## ZnSiTe3, atomically thin sheet
PBEsol results
lowest q = 0 optical phonon frequency ν_opt (minus sign if imaginary): 23.73 cm-1

## Pt2VSi3 (Pmc2_1, No. 26)
LAK results
electronic DOS in a window of about ±0.4 eV centered on the Fermi energy: 0.317 states/eV per atom

## PbTi2Ba3O9 (Amm2, No. 38), at 4 GPa
PBE results
remark: doubtful
m_h* (harmonic average over directions): 1.401 m_0

## ZrHfN2I2, atomically thin sheet
r2SCAN results
calculated E_g^dir: 2.334 eV

## GdCoNi8Si2 (I41/amd)
PBE+U results
lattice constant a: 9.770 Å
unit cell dimension c: 6.163 Å

## InAlO3 (P63/mmc), +1% biaxial strain in the (0001) plane, other dimensions held
PBEsol results
remark: without LO-TO splitting
highest-frequency Γ mode without LO–TO splitting: 747 cm-1

## PtTiSi (Pnma, No. 62), -2% biaxial strain in the (010) plane
PBE results
calculated electronic band gap: 0.0 eV

## Zr2CaSrO6 (P4/mmm, No. 123)
rigid-ion Morse (force field) results
compression modulus: 184 GPa

## diamond cubic Sn
SevenNet-l3i5 (machine-learned potential) results
compression modulus: 27 GPa
measured: bulk modulus 43 GPa (diamond cubic (alpha))

## NaNO2 (Imm2), +1.6% uniaxial strain along [010]
HSE06@PBE results
calculated E_g^dir: 4.599 eV
measured: unstrained NaNO2 (Imm2): optical gap 3.14 eV (293.15 K, optical absorption edge)

## ReSeTe (P-6m2, No. 187)
PBEsol results
remark: doubtful: it includes the strain energy of another functional's geometry
formation energy per atom: 0.1 eV atom⁻¹

## Fe5Ni (C2/m), -1.2% uniaxial strain along [010]
PBEsol results
magnetic moment: 2.2 μB/atom

## CuAu-I ordered In0.5Ga0.5As (P-4m2, No. 115)
RPBE results
remark: doubtful: it includes the strain energy of another functional's geometry
relative energy E_rel (reference: P3m1 structure): -17.95 meV per atom

## Pb2ZrTiO6 (P4/mmm)
PW91 results
calculated electronic band gap: 1.7 eV

## Hg3BN3 (P4/mmm, No. 123)
PET-OMat-S (machine-learned potential) results
lowest q = 0 optical phonon frequency ν_opt (minus sign if imaginary): 32.65 cm-1

## ordered In0.25Ga0.75N (P-4m2, No. 115), +1.2% biaxial strain in the (001) plane
SevenNet-l3i5 (machine-learned potential) results
E_strain: 2.196 meV per atom
average in-plane stress (tensile positive): 2.251 GPa

## ordered MoSe1.25Te0.75 (Pm, No. 6)
PBE+D3(BJ) results
volume per atom: 22 A^3/atom

## Pb3SnO4 (Pm), +2% biaxial strain in the (001) plane
rev-vdW-DF2 results
remark: doubtful: the k-points may have missed a band edge, or a crossing of bands
electron band mass: 0.46 m_0

## LuPdGa2 (Cmmm)
PBE results
volume per atom: 19 A^3/atom

## AlAuSSe (R3m, No. 160)
PET-OMat-S (machine-learned potential) results
volume per atom: 19 A^3/atom

## ZnPt3O4 (Pm-3n, No. 223)
LDA results
electronic DOS in a window of about ±0.4 eV centered on the Fermi energy: 0.264 states/eV per atom

## WO3 (Cmcm, No. 63)
PET-OMAD-S (machine-learned potential) results
volume per atom: 14 A^3/atom
measured: WO3 (P21/c): volume 13.24 Å³/atom (diffraction)

## ordered GaAs0.75Sb0.25 (Amm2, No. 38)
r2SCAN results
volume per atom: 24 A^3/atom

## Ruddlesden–Popper Zr2Ba3O7
PBE results
formation energy per atom: -3.2 eV atom⁻¹